Computed values

Ir3In in #221 was studied in optB86b-vdW, where its volume per atom equals 15.6 Å³ per atom.
Within hybrid DFT (HSE06), In3VNi2Se6 in P-62m is found to have a volume per atom of 22.1 Å³ per atom.
Within PET-MAD-S 1.6 (machine-learned potential), Sn3S2Se in #71 is found to have a volume per atom of 25.6 Å³ per atom.
Within BEEF-vdW, VPtAl in #216 is found to have a volume per atom of 17.1 Å³ per atom.
Within HSEsol, W2N in #194 is found to have a volume per atom of 11.8 Å³ per atom.
InAlPSb in #25 (P = 3 GPa) was studied in DFT (r2SCAN), where its volume per atom equals 26.1 Å³ per atom.
Experimentally, unstrained GaTe (C2/m) has a volume of 29.94 Å³/atom (diffraction). Within PET-OMat-S (machine-learned potential), rock-salt GaTe (uniaxially strained by -2% along [111]) is found to have a volume per atom of 25.7 Å³ per atom.
When unstrained MoB (I41/amd) is measured, the volume is 10.23 Å³/atom (diffraction). tetragonal MoB ((100)-plane biaxial strain: +0.8%) was studied in hybrid DFT (HSE06), where its volume per atom equals 10.3 Å³ per atom.